Simulation summary

formula & space group & case & functional & remark & result & experiment \\
\hline
ordered Hf0.75Zr0.25O2 & #121 & - & DFT-LDA & - & theoretical largest E_g near the Fermi energy 4.290 eV; theoretical E_gap (HOMO-LUMO) 4.290 eV & - \\
ordered Hf0.5Zr0.5O2 & #115 & -1% biaxial strain in the (001) plane & HSE06@PBE & - & theoretical largest E_g near the Fermi energy 6.346 eV; theoretical E_gap (HOMO-LUMO) 6.346 eV & - \\
WMoS2Se2 & #156 & Te incorporated on the Se sublattice (TeSe) (site 1 of 4), substituted fraction x = 1/16 & optB88-vdW & - & theoretical largest E_g near the Fermi energy 0.699 eV; theoretical E_gap (HOMO-LUMO) 0.699 eV & WMoS2Se2 (alloy, P63/mmc): optical gap 1.74 eV (nanostructure, UV-Vis absorbance) \\
InAl5N6 & P3m1 & - & HSE & - & theoretical largest E_g near the Fermi energy 2.641 eV; theoretical E_gap (HOMO-LUMO) 2.641 eV & - \\
HfZrGe2O8 & #82 & neutral interstitial Hf (Hf_i), 24 atoms per supercell & HSE06@PBE & - & theoretical largest E_g near the Fermi energy 2.298 eV; theoretical E_gap (HOMO-LUMO) 2.298 eV & - \\
galaxite (manganese aluminate) & - & Bi incorporated on the Mn sublattice (BiMn), substituted fraction x = 1/8 & GGA-PBE & - & theoretical largest E_g near the Fermi energy 2.214 eV; theoretical E_gap (HOMO-LUMO) 0.000 eV & - \\
TiSiC2 & #160 & with -1% equibiaxial strain parallel to (0001) in the ordered crystal's frame & mBJ & - & theoretical largest E_g near the Fermi energy 1.795 eV; theoretical E_gap (HOMO-LUMO) 1.795 eV & - \\
Mg2Zn5O7 & #160 & - & HSE06+D3(BJ) & - & theoretical largest E_g near the Fermi energy 2.746 eV; theoretical E_gap (HOMO-LUMO) 2.746 eV & - \\
Se5S & #1 & Sb incorporated on the Se sublattice (SbSe) (site 2 of 5), doped with 10% antimony & DFT-LDA & - & theoretical largest E_g near the Fermi energy 0.278 eV; theoretical E_gap (HOMO-LUMO) 0.000 eV & - \\
ordered MoSe0.5Te1.5 & #156 & - & DFT-LDA & - & theoretical largest E_g near the Fermi energy 0.551 eV; theoretical E_gap (HOMO-LUMO) 0.551 eV & - \\
ordered W0.5Mo0.5Se2 & #2 & - & HSE & - & theoretical largest E_g near the Fermi energy 1.325 eV; theoretical E_gap (HOMO-LUMO) 1.325 eV & W0.5Mo0.5Se2 (monolayer, P63/mmc): optical gap 1.65 eV (monolayer, 12 K, photoluminescence) \\
GaAl5N6 & P31m & Si substituting for N (site 2 of 3), 1 in 18 & mBJ & - & theoretical largest E_g near the Fermi energy 2.114 eV; theoretical E_gap (HOMO-LUMO) 0.000 eV & - \\
Hg6SSe2Te3 & P3m1 & neutral Se vacancy (site 1 of 2), 36-atom cell & PBE0 & - & theoretical largest E_g near the Fermi energy 0.458 eV; theoretical E_gap (HOMO-LUMO) 0.458 eV & - \\
CdMg3F8 & C2/m & O substituting for F (site 3 of 3), 12.5% O & SCAN & - & theoretical largest E_g near the Fermi energy 2.870 eV; theoretical E_gap (HOMO-LUMO) 2.094 eV & - \\
diamond cubic Si & Fd-3m & neutral Si interstitial, 32-atom cell & SCC-DFTB (tight binding) & - & theoretical largest E_g near the Fermi energy 1.295 eV; theoretical E_gap (HOMO-LUMO) 0.000 eV & undoped Si (Fd-3m): band gap 1.11 eV (300 K) \\
chalcopyrite copper gallium diselenide & - & Te incorporated on the Se sublattice (TeSe), substituted fraction x = 1/20 & PBE0 & - & theoretical largest E_g near the Fermi energy 2.202 eV; theoretical E_gap (HOMO-LUMO) 2.202 eV & undoped CuGaSe2 (I-42d): band gap 1.6 eV \\
GeSi5N8 & Pm & neutral Si interstitial, 28-atom cell & HSE06@PBE & - & theoretical largest E_g near the Fermi energy 2.523 eV; theoretical E_gap (HOMO-LUMO) 2.523 eV & - \\
GaAlSbBi & #160 & Si incorporated on the Sb sublattice (SiSb), substituted fraction x = 1/7 & mBJ & - & theoretical largest E_g near the Fermi energy 0.285 eV; theoretical E_gap (HOMO-LUMO) 0.000 eV & - \\
ordered Mg0.75Zn0.25O & #221 & - & HSE06@PBE & - & theoretical largest E_g near the Fermi energy 4.220 eV; theoretical E_gap (HOMO-LUMO) 4.220 eV & - \\
WMoS3Te & #44 & neutral S-on-Te antisite defect (STe), 24 atoms per supercell & HSE & - & theoretical largest E_g near the Fermi energy 0.989 eV; theoretical E_gap (HOMO-LUMO) 0.989 eV & - \\
LaYNb2O8 & C2 & neutral Nb vacancy (site 2 of 2), 24-atom cell & r2SCANh & - & theoretical largest E_g near the Fermi energy 2.623 eV; theoretical E_gap (HOMO-LUMO) 1.909 eV; net spin magnetization integrated over the cell 1 μ_B; largest single-site spin moment (m_max) 0.324 μ_B & - \\
Cs2CdPbF6 & #225 & neutral Cd vacancy (VCd), 40 atoms per supercell & r²SCAN & - & theoretical largest E_g near the Fermi energy 3.742 eV; theoretical E_gap (HOMO-LUMO) 0.000 eV & - \\
alpha-silicon nitride & - & - & r2SCANh & - & theoretical largest E_g near the Fermi energy 6.063 eV; theoretical E_gap (HOMO-LUMO) 6.063 eV & optical gap 5.6 eV (powder, diffuse reflectance edge) \\
GeSi2N4 & Imma & In substituting for Ge, 1 in 4 & HSE & - & theoretical largest E_g near the Fermi energy 2.162 eV; theoretical E_gap (HOMO-LUMO) 0.000 eV & - \\
KBa2AsBr2 & #38 & Ca incorporated on the Ba sublattice (CaBa), substituted fraction x = 1/8 & HSE06+D3(BJ)-ATM & - & theoretical largest E_g near the Fermi energy 1.642 eV; theoretical E_gap (HOMO-LUMO) 1.642 eV & - \\
GeSi5C6 & #156 & neutral C-on-Ge antisite defect (CGe), 48 atoms per supercell & GGA-PBEsol & - & theoretical largest E_g near the Fermi energy 1.330 eV; theoretical E_gap (HOMO-LUMO) 1.330 eV & - \\
InGa3Se3S & P3m1 & neutral Se vacancy (site 1 of 3), 32-atom cell & PBE+D3(BJ) & - & theoretical largest E_g near the Fermi energy 0.365 eV; theoretical E_gap (HOMO-LUMO) 0.365 eV & - \\
ilmenite-type LiAsO3 & R-3 & - & r²SCAN & - & theoretical largest E_g near the Fermi energy 3.949 eV; theoretical E_gap (HOMO-LUMO) 3.949 eV & - \\
Na6MgO4 & #186 & - & PBE+D3 & - & theoretical largest E_g near the Fermi energy 2.086 eV; theoretical E_gap (HOMO-LUMO) 2.086 eV & - \\
Pb6S5Se & #10 & - & optB86b-vdW & - & theoretical largest E_g near the Fermi energy 0.375 eV; theoretical E_gap (HOMO-LUMO) 0.375 eV & - \\
beta-Ga2Se3 & Cc & - & PBE0@PBE & - & theoretical largest E_g near the Fermi energy 2.852 eV; theoretical E_gap (HOMO-LUMO) 2.852 eV & band gap 1.98 eV (β, 300 K, electrical) \\
Li8P2BrCl & #10 & neutral P vacancy (VP) (site 2 of 2), 24 atoms per supercell & DFT-LDA & doubtful: the moment doesn't fit the electron count, so bands are partly filled on this k-mesh & theoretical largest E_g near the Fermi energy 0.696 eV; theoretical E_gap (HOMO-LUMO) 0.000 eV & - \\